Calculated properties

In experiments on Cr3Si (Pm-3n), the volume is 11.81 Å³/atom (diffraction). DFT (LDA) predicts that Cr3Si (Pm-3n) has a volume of 10.9 A^3/atom. DFT-PBEsol predicts that Ru3Ir2Co (P-3m1) (+0.75% uniaxial strain along [0001]) has a near-Fermi-level density of states (DOS, window half-width ≈ 0.2 eV) of 1.058 states/eV per atom, a spin polarisation of the electronic states near the Fermi level of -7.74 %, a maximum spin magnetic moment on a single atom of 1.312 Bohr magnetons, a strain energy per atom of 1.283 meV atom⁻¹ and a σ (uniaxial, tension positive) of 4.392 GPa. DFT (r2SCAN) gives In2O3 (C2/m) a relative energy E_rel (reference: Ia-3 structure) of 98.80 meV atom⁻¹. PBE+D3(BJ) predicts that Mg2HgSeTe2 (P3m1) (on the lattice of Cd2HgSeTe2) has a theoretical band gap of 0.63 eV. PET-OMAD-S (machine-learned potential) gives cubic Laves phase LaIr2 a minimum optical phonon frequency ω_min at the Γ point (imaginary modes negative) of 52.38 1/cm. DFT-PBEsol predicts that RuCo (Cm) (-3% uniaxial strain along [001]) has a near-Fermi-level density of states (DOS, window half-width ≈ 0.2 eV) of 1.278 states/eV per atom, a spin polarisation of the electronic states near the Fermi level of 0.85 %, a maximum spin magnetic moment on a single atom of 0.566 Bohr magnetons, a strain energy per atom of 17.45 meV atom⁻¹ and a σ (uniaxial, tension positive) of -16.07 GPa. DFT-PBEsol predicts that NiWMo2 (Cmm2) (+0.8% uniaxial strain along [100]) has a cell parameter a of 3.244 Å, a b-axis length of 4.208 Å, a unit cell dimension c of 8.353 Å, a D_calc of 12.65 g/cc, a mean nearest-neighbour distance of 2.560 Å and a smallest first-neighbour distance of nickel of 2.526 Å. SevenNet-0 (machine-learned potential) predicts that NbZrO4 (P-4m2) (-2.4% biaxial strain in the (001) plane) has a volume of 11.1 A^3/atom. DFT-PBEsol gives BaAg5 (P6/mmm) (+0.8% biaxial strain in the (0001) plane) a theoretical band gap of 0.00 eV. In experiments on Fe (Fm-3m), the volume is 11.89 Å³/atom (diffraction). SevenNet-0 (machine-learned potential) predicts that fcc Fe (Fm-3m) (remark: not the ground state) has a volume of 10.7 A^3/atom. CHGNet 0.3.0 (machine-learned potential) gives WTiO4 (Cmmm) (+3.6% uniaxial strain along [100], other dimensions held) (remark: doubtful: it relaxed to a cell whose proportions differ from the given one's by over 8%) a strain energy per atom of 7.154 meV atom⁻¹ and a σ (uniaxial, tension positive) of 7.200 GPa. DFT-PBEsol gives Zr2GeSiO8 (P-4m2) (-1.5% biaxial strain in the (100) plane) a CBM effective mass of 0.75 m₀.